{"compound": "FePt3", "space_group": "P4/mmm", "method": "GGA-PBE", "atomic volume [Å³ per atom]": 15, "measured": "FePt3 (Pm-3m): volume = 14.42 Å³/atom (diffraction)"}
{"compound": "PtCu2", "space_group": "Immm", "method": "GGA-PBEsol", "atomic volume [Å³ per atom]": 13}
{"compound": "Ti2ZrBa3O9", "space_group": "Amm2", "system": "biaxial ε_∥ = +1%, (100) plane", "method": "rigid-ion Morse (force field)", "remark": "doubtful", "atomic volume [Å³ per atom]": 14}
{"compound": "W3TaSi8", "space_group": "C2/m", "system": "+2% [100] uniaxial strain", "method": "GGA-PBE", "atomic volume [Å³ per atom]": 14}
{"compound": "WVSeTe3", "space_group": "P3m1", "method": "rev-vdW-DF2", "atomic volume [Å³ per atom]": 24}
{"compound": "Zr2PbBaO6", "space_group": "P4/mmm", "system": "-1.5% [110] uniaxial strain", "method": "PET-OMat-S (machine-learned potential)", "atomic volume [Å³ per atom]": 15}
{"compound": "W2S3Se", "space_group": "P3m1", "system": "biaxial ε_∥ = +1%, (0001) plane", "method": "GFN1-xTB (tight binding)", "atomic volume [Å³ per atom]": 18}
{"compound": "GeSiO4", "space_group": "C2", "method": "r²SCAN", "atomic volume [Å³ per atom]": 17}
{"compound": "WNbS4", "space_group": "P-6m2", "method": "rev-vdW-DF2", "atomic volume [Å³ per atom]": 19}
{"compound": "Ni", "space_group": "Fm-3m", "method": "PET-OMat-S (machine-learned potential)", "atomic volume [Å³ per atom]": 11, "measured": "volume = 10.94 Å³/atom (293 K, diffraction)"}
{"compound": "SbGa2AlN4", "space_group": "Pm", "method": "PET-MAD-S 1.6 (machine-learned potential)", "atomic volume [Å³ per atom]": 12}
{"compound": "Ni3PtSi8", "space_group": "Cmmm", "method": "GGA-PBEsol", "atomic volume [Å³ per atom]": 14}
{"compound": "Si", "space_group": "C2/m", "method": "GFN1-xTB (tight binding)", "atomic volume [Å³ per atom]": 23, "measured": "Si (Fd-3m): volume = 20.02 Å³/atom (diffraction)"}
{"compound": "SiSn", "space_group": "P6_3/mmc", "method": "MACE-MPA-0 (machine-learned potential)", "atomic volume [Å³ per atom]": 23}
{"compound": "cubic VO", "method": "r²SCAN", "remark": "not the ground state; doubtful", "atomic volume [Å³ per atom]": 9, "measured": "volume = 8.57 Å³/atom (diffraction)"}
{"compound": "Al3Ag", "space_group": "Cmmm", "method": "MACE-MPA-0 (machine-learned potential)", "atomic volume [Å³ per atom]": 17}